Cs2PdI2Cl4 (No. 139) | DD-r²SCANH | calculated maximum gap around the Fermi energy 1.694 eV | calculated HOMO-LUMO energy gap ΔE_HL 1.694 eV
Hf2CuAs4 (No. 115), Ag_Cu defect, 1 out of 4 | r²SCAN | density of states N(E) averaged over approximately E_F ± 0.4 eV 0.199 states/eV per atom
CaFAt (P4/nmm) | r²SCAN+D4 | cell volume per atom 25.8 Å3/atom
CdHg2Zn2Se5 (I-4m2), (100) surface, 8.3 Å film | HSE | electron affinity 4.21 eV
YMn4Al8 (No. 139), Fe_Mn defect, 25% Fe-doped | GGA-PBEsol | density of states N(E) averaged over approximately E_F ± 0.4 eV 0.663 states/eV per atom | spin polarization near E_F -10.67 % | net spin magnetisation per cell 7.205 μB | largest atomic spin magnetic moment 2.060 μB
HfSn2Se6 (No. 162), 2D slab, 3-layer-thick film | rev-vdW-DF2 | electron affinity 5.98 eV
MgZrPd2, slab model of the (110) surface, thickness ≈ 9 Å | optB86b-vdW | electron work function 4.07 eV
GeBi4Te7 (No. 164) | rVV10 | unit-cell parameter a 4.461 angstrom | length of lattice vector c 24.14 angstrom; vs experiment: a = 4.36, c = 23.92 Å (powder XRD)
CaNiGa2 (No. 63), (001)-oriented surface, 13.8 Å thin film | r²SCAN | surface energy per unit area 1.26 J m⁻²
GeSiC (No. 119), Ga_Si defect, 1 out of 10 | r²SCAN | length of lattice vector c 15.10 angstrom | average nearest-neighbor distance at the 2-coordinate dopant site 2.021 angstrom | volume change per atom -0.451 %
Ga3Al2P2As3 (No. 8), neutral Va_As defect (next to 3 Al and 1 Ga), 30 atoms per supercell, pure elements as reference | DFT-LDA (remark: doubtful: it includes the strain energy of another functional's geometry) | E_form 3.89 eV
Ta5Nb4Pd (P4/mmm), (101) surface, 12.8 Å film | rev-vdW-DF2 | electron work function 3.81 eV